Calculated properties

crystal & space group & case & experimental value & theory & remark & result \\
\hline
Cs2NiGe2O6 & C2221 & - & - & PBE+U & - & largest spin moment on one atom 1.780 μB \\
cubic IrCo2 & Fd-3m & - & - & PBEsol & - & density of states within about 0.2 eV of the Fermi level 1.466 states/eV per atom; spin polarisation near the Fermi level -52.18 %; shear modulus (Hill average) 94.80 GPa; Young's modulus (Hill average) 254.9 GPa; elastic constant C11 391.7 GPa; elastic constant C12 213.2 GPa \\
triclinic C6H4F8N2O6 & P-1 & biaxially strained by -0.8% in the (100) plane & - & AK13 & - & calculated band gap 4.7 eV \\
hexagonal TiGe2 & P6222 & - & TiGe2 (Fddd): volume 15.97 Å³/atom (diffraction) & LAK & - & volume 16 Å³ per atom \\
hexagonal SrSi4O9 & P-6c2 & lattice parameters set to BaSi4O9 values & - & evGW@r2SCAN & - & calculated band gap 7.5 eV \\
cubic MnZn12 & Im-3 & - & - & PBEsol & - & volume 14 Å³ per atom \\
tetragonal Pd2AuTl & P42/mmc & - & - & r2SCAN & - & lattice constant a 6.753 Å; lattice constant c 6.122 Å; density 14.61 g/cm³; mean distance to the nearest neighbour 2.830 Å; shortest distance from Au to its first shell of neighbours 2.824 Å; longest distance from Au to its first shell of neighbours 3.376 Å \\
C4H6N2Te4 & P-1 & at 1 GPa & - & PET-MAD-S 1.6+D3(BJ) (machine-learned potential) & - & volume 15 Å³ per atom \\
VCr4Mo2 & R-3m & - & - & PBEsol & - & density of states within about 0.2 eV of the Fermi level 0.596 states/eV per atom \\
orthorhombic Ga2Sb2Se3Te3 & Imm2 & lattice parameters set to Sc2Sb2Se3Te3 values & - & HSE06 & - & density of states within about 0.2 eV of the Fermi level 0.283 states/eV per atom \\
gray As & R-3m & at 0.5 GPa & As (R-3m) at ambient pressure: a = 3.76, c = 10.555 Å (powder, 298 K) & r2SCAN+D3(BJ) & doubtful & lattice constant c 10.48 Å \\
tetragonal K2LiAg3V2O8 & P-4 & biaxially strained by +2% in the (001) plane & - & evGW0@PBEsol & - & calculated smallest direct gap 3.441 eV \\
orthorhombic SeOCl2 & Pca21 & - & - & LDA & - & mean electron mass 1.37 electron masses \\
monoclinic Sr2LaTaO6 & C2/m & - & - & HSE06 & - & calculated band gap 5.1 eV \\
RbLi3Ta4O12 & Im-3 & - & - & r2SCAN & - & mean electron mass 0.53 electron masses \\
orthorhombic La2Rh2PdGe3 & Amm2 & - & - & PBEsol & - & energy of formation -1.0 eV per atom \\
Sr2VGeO6 & Fm-3m & +1.5% shear strain between [001] and [110] & - & PBEsol & - & net moment 0.1 μB per atom \\
Ru6Al5Pb & Cmmm & - & - & PBEsol & - & energy of formation -0.4 eV per atom \\
Ba2Al2O5 & P4/mmm & at 5 GPa & - & HSE06 & doubtful & hole mass (harmonic mean over directions) 0.982 m_e \\
tetragonal KLuTe4 & P4/nbm & - & - & PBEsol & - & density 6.213 g/cm³; mean distance to the nearest neighbour 3.003 Å; lattice constant a 6.676 Å; lattice constant c 8.688 Å; mean distance from the Lu site to its 8 nearest neighbours 3.105 Å \\
triclinic C2H5NO2 & P1 & P = 4 GPa & C2H5NO2 (P1) at ambient pressure: volume 7.79 Å³/atom (290 K, diffraction) & HSE06+D3(BJ) & - & volume 7 Å³ per atom \\
tetragonal Ti5Ta4Ir & P4/mmm & - & - & PBEsol & - & volume 16 Å³ per atom \\
cubic ZrS2 & Fd-3m & - & - & HSE06 & - & calculated smallest direct gap 1.264 eV \\
ZnHgSSe & P3m1 & -3% biaxial strain in the (10-10) plane & - & rVV10+U & - & energy relative to the unstrained cell 12.04 meV/atom; mean in-plane stress, positive in tension -2.527 GPa \\
HfZrAl4 & F-43m & - & - & HSE06 & - & calculated band gap 0.0 eV \\
LaCoSi2 & Cmcm & - & - & PET-OMat-S (machine-learned potential) & - & volume 18 Å³ per atom \\
Ca2ScPt7P3 & I-4m2 & - & - & r2SCAN & - & energy of formation -1.2 eV per atom \\
CdPb5S2Se4 & P1 & on the lattice of CdHg5S2Se4 & - & r2SCAN & - & calculated smallest direct gap 0.819 eV \\
Mg2OS & I-42d & - & - & PBEsol & - & mean electron mass 0.26 electron masses \\
hexagonal UIr3B2 & P6/mmm & - & - & r2SCAN & - & density of states within about 0.2 eV of the Fermi level 0.484 states/eV per atom; spin polarisation near the Fermi level 51.89 %; largest spin moment on one atom 2.107 μB \\
CoPd & R-3m & at 6 GPa & - & PBEsol & - & lattice constant a 2.615 Å; lattice constant c 12.57 Å; density 11.07 g/cm³; mean distance to the nearest neighbour 2.582 Å; shortest distance from Pd to its first shell of neighbours 2.582 Å; longest distance from Pd to its first shell of neighbours 2.615 Å \\
HfCo4Ge3 & I4/mmm & - & - & r2SCAN & doubtful: it relaxed to a cell whose proportions differ from the given one's by over 8% & transverse speed of sound in a polycrystal 1.530 km/s; elastic Debye temperature 221.0 K \\